PBEsol run on magnesium oxide (MgO), (001) thin film, about 8 Å thick, with Zn for the outermost Mg finished: electron affinity (EA) = 3.65 eV
PBEsol run on hexagonal Cd-Pb compound CdPb (space group P-6m2, No. 187), (11-20) facet, 6.8 Å film finished: specific surface energy = 0.31 J m-2
BLYP run on LaPt2GeSi, (010) thin film, about 11 Å thick ({100} on the underlying tetragonal axes), with Sc for the outermost La finished: workfunction = 3.99 eV
PBE run on grattarolaite (Fe3PO7) (space group R3m, No. 160), neutral vacant O site (3-fold site), 33-atom cell, from the pure elements (remark: not the ground state; doubtful) finished: formation energy E_f = 2.48 eV
PBE run on AlIr (space group R-3m), (11-20) surface, 4.2 Å film finished: workfunction = 4.38 eV
PBE+D3(BJ) run on tetragonal nickel selenide (NiSe) (space group P4/nmm, No. 129), 2D slab, 2 layers finished: workfunction = 4.87 eV
PBE run on PdNi7Ge4Si4 (space group Pm) finished: N(E) within ~0.4 eV of EF = 0.315 states/eV per atom
PBE run on Te, (0001) thin film, about 8 Å thick, with Se for the outermost Te finished: N(E) within ~0.2 eV of EF = 0.475 states/eV per atom
PBE+D3 run on rhombohedral Cd-Al compound CdAl (space group R-3m, No. 166), (10-10) facet, 5.1 Å film finished: workfunction = 3.84 eV
LDA run on rhombohedral NiClI (space group R3m, No. 160) finished: single-crystal elastic constant C44 = 7.61 GPa, largest on-site spin moment = 1.162 μB, Poisson's ratio νH in the Hill approximation = 0.276
HSE06 run on trigonal ordered W0.5Mo0.5S2 (space group P-3m1, No. 164), neutral vacant S site (site 3 of 4), 48-atom cell finished: computed largest gap near EF = 0.627 eV, computed energy of the lowest unoccupied state relative to the highest occupied state = 0.627 eV; vs experiment: undoped W0.5Mo0.5S2 (alloy, P63/mmc): band gap = 1.4 eV (photoluminescence at ambient conditions)
PW91 run on tetragonal Ag-Au compound AgAu (space group P4/mmm, No. 123) finished: N(E) within ~0.4 eV of EF = 0.260 states/eV per atom
PBE run on trigonal ordered MoSe0.5Te1.5 (space group P3m1, No. 156), neutral vacant Te site (site 1 of 3), 24-atom cell finished: computed energy of the lowest unoccupied state relative to the highest occupied state = 0.000 eV
r2SCAN+rVV10 run on TaNb2CN2 (space group Immm), (010) surface, 4.4 Å film (remark: doubtful: it includes the strain energy of another functional's geometry) finished: specific surface energy = 1.52 J m-2
PBEsol run on tetragonal thallium aluminum selenide (TlAlSe2) (space group I4/mcm, No. 140) finished: crystallographic density Dx = 6.419 g cm⁻³, average nearest-neighbor distance ⟨dNN⟩ = 2.609 Å, a = 7.981 Å, lattice constant c = 6.324 Å, mean nearest-neighbour (NN) distance of aluminum for a coordination number of 4 = 2.424 Å; vs experiment: a = 8.131, c = 6.325 Å
vdW-DF-C09 run on 2H-WSe2 (space group P63/mmc), V substituting for W, under -0.5% of biaxial strain in the (0001) plane, 12.5% V (remark: doubtful: the moment doesn't fit the electron count, so bands are partly filled on this k-mesh) finished: net spin magnetic moment per cell = 0.669 μB, largest on-site spin moment = 0.316 μB
PBEsol run on monoclinic ordered Si0.5Sn0.375Ge0.125 (space group Pm, No. 6) finished: formation energy per atom = 0.15 eV/atom
TPSS run on ferroelectric orthorhombic ZrO2, (100) facet, 10.5 Å film finished: electron affinity (EA) = 3.44 eV; vs experiment: ZrO2 (phase not stated): electron affinity = 2.4 eV
PBEsol run on CuPt-ordered Ga0.5In0.5As, (11-20) facet, 4.2 Å film finished: specific surface energy = 0.48 J m-2
PBE run on monoclinic Co-Cu compound CoCu (space group C2/m, No. 12) finished: volume = 11.5 Å^3/atom
r2SCAN run on CaCl2 (space group Fm-3m), (111) surface, 3.8 Å film finished: electron affinity (EA) = 2.01 eV
PBE run on trigonal InGaNAs (space group P3m1, No. 156) finished: N(E) within ~0.2 eV of EF = 0.303 states/eV per atom
PBEsol run on monoclinic CoNiGeSi (space group P21, No. 4), (100) facet, 4.5 Å film finished: workfunction = 4.68 eV
HSE06 run on orthorhombic ordered Si0.5Sn0.5 (space group Pmma, No. 51), (001) facet, 18.3 Å film, hydrogen-capped finished: computed minimum direct band gap = 0.699 eV
PBEsol run on Na2NBr (space group P-6m2) finished: N(E) within ~0.4 eV of EF = 0.319 states/eV per atom
PBEsol run on monoclinic BiSb3Te6 (space group Cm, No. 8), (010) facet, 8.5 Å film finished: specific surface energy = 0.34 J m-2
PBE+D4 run on rhombohedral Hg2PBr (space group R3m, No. 160), 2D slab, 3 layers finished: N(E) within ~0.2 eV of EF = 0.107 states/eV per atom
r2SCAN run on ferroelectric orthorhombic HfO2 finished: volume = 11.1 Å^3/atom; vs experiment: HfO2 (P21/c): volume = 11.53 Å³/atom (diffraction)
PBE+D3(BJ) run on NbPtSSe3 (space group P3m1), neutral Se-on-S antisite, 24-atom cell finished: mean radial displacement of the defect's first coordination shell (positive outward) = 0.173 Å, displacement d_max of the most displaced host atom = 0.214 Å
PBE+SOC run on monoclinic InGa5P3Sb3 (space group Pm, No. 6) (remark: doubtful: it includes the strain energy of another functional's geometry) finished: formation energy per atom = -0.20 eV/atom
PBEsol run on trigonal Ti-Ta-W compound Ti2TaW3 (space group P3m1, No. 156), (11-20) facet, 6.7 Å film finished: workfunction = 4.79 eV
PBE run on triclinic SiO2 (space group P1, No. 1), O-site N (site 1 of 8), 1 in 16 finished: net spin magnetic moment per cell = 1 μB, largest on-site spin moment = 0.544 μB